compound, space group, system, functional, remark, result, experimental value
GePd₄Si₃, Pm, -, SevenNet-l3i5 (machine-learned potential), -, bulk modulus B 146 GPa, -
ZnTe, Cmcm, -, DFT-LDA, -, DOS near EF (about ±0.4 eV) 0.283 states/eV per atom, -
CuIr, P4/mmm, -, MACE-MPA-0 (machine-learned potential), without LO-TO splitting, top zone-centre optical mode 209 cm-1, -
anatase O₂Ti, I4₁/amd, relaxed from C2/c, Buckingham (force field), -, atomic volume 11.3 A^3/atom, volume = 11.36 Å³/atom (diffraction)
Al₃As₆GaIn₂, Cm, -, PBE0@PBE, -, calculated Eg (direct) 1.778 eV, -
MoRuN, I-4m2, at 4 GPa, DFT (r2SCAN), -, atomic volume 11.6 A^3/atom, -
AlO₃Sc, R3c, at 2 gigapascals, MACE-MPA-0 (machine-learned potential), -, atomic volume 9.9 A^3/atom, AlO3Sc (Pnma) at ambient pressure: volume = 9.30 Å³/atom (diffraction)
MnNi₃, P4/mmm, [001] axis strained uniaxially by -1.6%, DFT (PBE), -, maximum spin magnetic moment on a single atom 2.905 Bohr magnetons; strain-induced change in total energy 1.174 meV per atom; uniaxial stress (tension positive) -2.114 GPa, "unstrained MnNi3 (Pm-3m): ordered moment = 3.2 μB (for Mn, ordered alloy)"
AlAsGaN, Pmm2, "[001], [100] shear strain component = +5.4%", SCAN, -, DOS near EF (about ±0.2 eV) 0.143 states/eV per atom, -
CCr₄Mo₄N₇, P3m1, -2% isotropic strain within the (0001) plane, DFT (PBE), doubtful, atomic volume 8.9 A^3/atom, -
α-cristobalite SiO2, P41212, -, r2SCAN+rVV10, -, ΔEf -3.04 eV/atom, "formation enthalpy = -909.5 kJ/mol (α-cristobalite, 298 K)"
CdTe₄Zn₃, Amm2, [001] axis strained uniaxially by +1.6%, AM05, -, strain-induced change in total energy 0.914 meV per atom; uniaxial stress (tension positive) 0.626 GPa, -
HfZrTi2S8, Cmm2, "+2% biaxial strain in the (001) plane, other dimensions held", DFT (PBE), -, calculated Eg (direct) 0.335 eV, -
FeCo6Pt, P4/mmm, +0.75% biaxial strain in the (110) plane, EAM (force field), -, strain-induced change in total energy 1.022 meV per atom; ⟨σ∥⟩ (tension positive) 1.924 GPa, -
AlAs₂Sb, P3m1, -, DFT (PBE), -, frequency of the lowest Γ-point optical mode (negative values denote imaginary frequencies) 75.32 cm-1, -
Re2MoO9, Cmmm, -, SevenNet-0 (machine-learned potential), -, bulk modulus B 163 GPa, -